DFT results

Sr<sub>2</sub>Au<sub>2</sub>AsPO<sub>8</sub> in Amm2 by PBEsol+D3(BJ) => cell volume per atom 14.3 Å3/atom
VAl in Cmmm by r2SCAN+SOC => cell volume per atom 14.0 Å3/atom
HOF in P2<sub>1</sub>2<sub>1</sub>2<sub>1</sub>, at 3 gigapascals by rVV10 => cell volume per atom 8.2 Å3/atom
Li<sub>2</sub>CdPbO<sub>4</sub> in I-42m by PBEsol => cell volume per atom 12.6 Å3/atom
MgCdZnO<sub>3</sub> in P3m1, +1.5% strain applied along the [1-100] axis by PBEsol => cell volume per atom 13.2 Å3/atom
delta-WN by SCAN => cell volume per atom 10.0 Å3/atom; vs experiment: volume 10.23 Å³/atom (diffraction)
In<sub>3</sub>Pt<sub>2</sub> in C2/m by HSE06 => cell volume per atom 20.1 Å3/atom
ordered Hf<sub>0.5</sub>Ti<sub>0.5</sub>O<sub>2</sub> in P2<sub>1</sub>/m by PBEsol => cell volume per atom 10.6 Å3/atom
In<sub>2</sub>TeMoO<sub>8</sub> in Cmmm by HISS => cell volume per atom 11.8 Å3/atom
B2Ga2Al3As7 in R3m by GFN1-xTB (tight binding) => cell volume per atom 19.9 Å3/atom
Cd3S2Te in Imm2 by Stillinger-Weber (force field) => cell volume per atom 27.6 Å3/atom
ordered CuGaSe<sub>0.5</sub>Te<sub>1.5</sub> in C2, biaxially strained by -2.4% in the (001) plane by PET-OMat-S (machine-learned potential) => cell volume per atom 26.1 Å3/atom
beta-ZrMo<sub>2</sub>O<sub>8</sub>, -1.6% strain applied along the [010] axis by PET-OMat-S (machine-learned potential) => cell volume per atom 13.4 Å3/atom; vs experiment: unstrained ZrMo2O8 (C2/c): volume 13.00 Å³/atom (diffraction)
Ti<sub>3</sub>Si<sub>4</sub>C<sub>7</sub> in R3m, biaxially strained by -2% in the (10-10) plane by BEEF-vdW => cell volume per atom 11.3 Å3/atom
HfMn<sub>3</sub>CuZn in R3m by MACE-MPA-0 (machine-learned potential) => cell volume per atom 13.4 Å3/atom
AlGaTe<sub>3</sub> in Cc by r2SCAN => cell volume per atom 32.5 Å3/atom